Task: estimate the PBEsol result for PtAuGe2 (Pnnm).
Answer: density of states within about 0.2 eV of the Fermi level 0.380 states/eV per atom

Q: What does GW (G₀W₀@PBE) give for carobbiite (KF) (at 12 GPa)?
A: The calculated smallest direct gap is 10.95 eV.
Experiment gives KF (Fm-3m) at ambient pressure a band gap of 10.9 eV.

Task: estimate the PBE+D3 result for BaIn2 (P4/nmm) (-3% uniaxial strain along [110]) (remark: doubtful).
Answer: energy relative to the unstrained cell 3.229 meV/atom

Task: estimate the MEAM (force field) result for Fe3Co2Ni7 (No. 115) (-1.2% biaxial strain in the (001) plane).
Answer: energy relative to the unstrained cell 2.910 meV/atom and mean in-plane stress, positive in tension -3.527 GPa

Task: estimate the PBEsol result for Ta2NbN3 (Pmm2) (+3% uniaxial strain along [010], other dimensions held).
Answer: density of states within about 0.4 eV of the Fermi level 0.124 states/eV per atom, energy relative to the unstrained cell 15.86 meV/atom and uniaxial stress, positive in tension 15.25 GPa

Q: What does r²SCAN+rVV10 give for Sn4SSe3 (No. 6)?
A: The mean electron effective mass is 0.24 electron masses.

Q: What does PBE+U give for EuSrZr2O6 (No. 65)?
A: The largest spin moment on one atom is 6.730 μB.

Q: What does PBE+D3(BJ) give for InGa3Se4 (No. 156) (-1% biaxial strain in the (0001) plane)?
A: The lattice constant a is 3.795 Å, the lattice constant c is 16.16 Å, the density is 5.273 g/cm³, the mean distance to the nearest neighbour is 2.506 Å, the shortest distance from Ga to its first shell of neighbours is 2.444 Å and the longest distance from Ga to its first shell of neighbours is 2.617 Å.

Task: estimate the MS2 result for In3GaN4 (No. 7).
Answer: volume 14.4 Å³ per atom

Q: What does PBE give for CuGaO2 (R3m) (at 1.5 GPa)?
A: The volume is 12.3 Å³ per atom.
Experimentally, CuGaO2 (R-3m) at ambient pressure has a volume of 11.32 Å³/atom (diffraction).

Q: What does PBE give for RbLiPb2Cl6 (No. 123) (at 3 GPa)?
A: The hole mass (harmonic mean over directions) is 0.208 m_e.

Task: estimate the r2SCAN result for Cd2HgSTe2 (No. 44) (+1.6% uniaxial strain along [001], other dimensions held).
Answer: calculated smallest direct gap 0.409 eV

Task: estimate the PET-OMAD-S (machine-learned potential) result for Pb2Ge3Si3 (Cm).
Answer: shear modulus (Hill average) 27.92 GPa, Young's modulus (Hill average) 71.82 GPa, Poisson's ratio (Hill average) 0.286, longitudinal speed of sound in a polycrystal 3.986 km/s, transverse speed of sound in a polycrystal 2.182 km/s and elastic Debye temperature 246.6 K

Q: What does LAK give for Ti3GeO8 (No. 3)?
A: The hole mass (harmonic mean over directions) is 1.630 m_e.

Task: estimate the MACE-MPA-0 (machine-learned potential) result for Na2S (P63/mmc).
Answer: formation energy -0.98 eV per atom
Measurements on Na2S (cubic, Fm-3m) find a formation enthalpy of -372 kJ/mol (298 K).

Task: estimate the r2SCAN result for WVC2 (No. 25).
Answer: volume 9.9 Å³ per atom

Q: What does GLLB-SC give for GaAlN2 (No. 156) (+1.5% biaxial strain in the (0001) plane)?
A: The calculated band gap is 4.07 eV.

Task: estimate the PW91 result for LiAgCl2 (No. 31).
Answer: mean electron effective mass 0.44 electron masses

Q: What does PBE give for Fe5NiO8 (R-3m) (+1.5% biaxial strain in the (10-10) plane) (remark: not the ground state; doubtful: the run may have ended in a false, metastable or unconverged electronic or spin state)?
A: The volume is 10.0 Å³ per atom.

Task: estimate the PBEsol+D3 result for Na3SI (R3m).
Answer: volume 28.6 Å³ per atom

Task: estimate the PBEsol result for Ru5Pt (No. 59) (-0.75% biaxial strain in the (001) plane).
Answer: density of states within about 0.4 eV of the Fermi level 0.908 states/eV per atom, energy relative to the unstrained cell 3.460 meV/atom and mean in-plane stress, positive in tension -5.323 GPa

Task: estimate the LDA result for Pd2NiPtGe4 (No. 6) (-2.4% biaxial strain in the (001) plane, other dimensions held).
Answer: density of states within about 0.2 eV of the Fermi level 0.309 states/eV per atom, energy relative to the unstrained cell 20.41 meV/atom and mean in-plane stress, positive in tension -9.664 GPa

Task: estimate the PBE result for Ga4Ge3 (No. 12).
Answer: mean distance from the Ga site to its first shell of neighbours 3.071 Å

Task: estimate the LDA result for VSnS4 (No. 156) (spins ferromagnetic).
Answer: net magnetic moment 0.17 μB per atom

Task: estimate the PBE result for a two-dimensional structure of HfVS4 (+1.6% uniaxial strain in its plane, at right angles to a shortest lattice vector, other dimensions held).
Answer: net magnetic moment 0.17 μB per atom

Task: estimate the PBE result for FeNi2 (No. 63).
Answer: net magnetic moment 1.35 μB per atom
Experiment gives FeNi2 (alloy, Fm-3m) a saturation moment per atom of 1.444 μB (2 K, SQUID).

Task: estimate the PBE+U result for InCoO2 (No. 92).
Answer: net magnetic moment 0.00 μB per atom

Q: What does PET-OMAD-S+D3(BJ) (machine-learned potential) give for In4PSb3 (No. 8) (+0.8% biaxial strain in the (010) plane)?
A: The energy relative to the unstrained cell is 1.040 meV/atom and the mean in-plane stress, positive in tension is 0.696 GPa.

Q: What does PBE give for LiBiO3 (R-3)?
A: The hole mass (harmonic mean over directions) is 3.522 m_e.

Q: What does PBEsol give for SnPb4C3Ge2 (No. 156)?
A: The formation energy is 1.02 eV per atom.

Task: estimate the PBE result for CoNi2Si6 (No. 139) (at 1.5 GPa).
Answer: density of states within about 0.2 eV of the Fermi level 0.146 states/eV per atom

Q: What does LDA give for W3MoS6Se2 (No. 44) (remark: doubtful)?
A: The mean electron effective mass is 0.56 electron masses.